We ran GGA-PBEsol on WMoRhCo (Pmmm) (under an applied pressure of 7.5 GPa) and found that its calculated bandgap energy is 0.00 eV. When MnPt2CoB2 (Cm) is calculated with PET-OMat-S (machine-learned potential), the bulk modulus is 156 GPa. We ran GGA-PBE on ZrTi3O8 (C222) (+0.5% [010] uniaxial strain) and found that its lattice parameter a is 5.440 Å, its b-axis length is 10.08 Å, its lattice parameter c is 5.448 Å, its density is 4.034 g cm⁻³, its ⟨dNN⟩ is 1.955 Å and its minimum first-shell distance around Ti is 1.925 Å. We ran MACE-MPA-0 (machine-learned potential) on TiAlN (P31m) and found that its volume is 11.5 Å³/atom. We ran HSE06@PBE on Ba2PCl (R-3m) (+3% uniaxial strain along [1-100]) and found that its calculated Eg (direct) is 1.653 eV. We ran GGA-PBE on Pb2SSe (R3m) and found that its lattice parameter a is 4.775 Å, its lattice parameter c is 23.45 Å, its density is 5.650 g cm⁻³, its ⟨dNN⟩ is 2.908 Å and its d_min(Pb–any atom) is 2.886 Å. When MnPtNi6 (Pmm2) is calculated with GGA-PBEsol, the density of states N(E) averaged over approximately EF ± 0.2 eV is 1.391 states/eV per atom, the near-EF spin polarization is -55.33 % and the maximum local spin moment is 3.291 Bohr magnetons. When TiOCl (Pmmn) (-1.5% isotropic strain within the (001) plane) is calculated with r²SCAN+D3(BJ) (remark: doubtful), the strain energy Es is 4.173 meV per atom. When Fe3CoPdNi (Amm2) (-0.75% [001] uniaxial strain) is calculated with GGA-PBEsol, the longest Pd bond length in the first coordination shell is 2.589 Å and the strain averaged over the two transverse directions is 0.306 %. We ran PET-OMAD-S (machine-learned potential) on Cd2SSe (Cm) and found that its volume is 26.4 Å³/atom. We ran PBE+D3(BJ) on CdHgSe2 (P-4m2) (+0.5% biaxial strain in the (001) plane) and found that its strain energy Es is 0.107 meV per atom and its avg. in-plane stress (+ = tension) is 0.144 GPa. We ran PBE+D3(BJ) on Sr3Fe2O5Br2 (I4/mmm) and found that its volume is 16.4 Å³/atom. As measured, Sr3Fe2O5Br2 (I4/mmm) has a volume of 16.56 Å³/atom (diffraction). When FeCoW2O8 (P2) (+2% isotropic strain within the (001) plane) is calculated with GGA-PBE, the total magnetic moment per atom is 0.58 μB per atom. When GaSb (I-4m2) (-2.25% [110] uniaxial strain) is calculated with LAK, the density of states N(E) averaged over approximately EF ± 0.2 eV is 0.395 states/eV per atom, the average band velocity magnitude at EF is 11.75 10⁵ m/s and the uniaxial normal stress (compression negative) is -1.908 GPa. We ran PET-OMAD-S (machine-learned potential) on In4P2AsSb (Pmm2) (+0.75% [010] uniaxial strain) and found that its volume is 28.3 Å³/atom. We ran PET-MAD-S 1.6 (machine-learned potential) on Na2CuCl3 (P-3m1) (at 3 GPa) and found that its volume is 18.5 Å³/atom.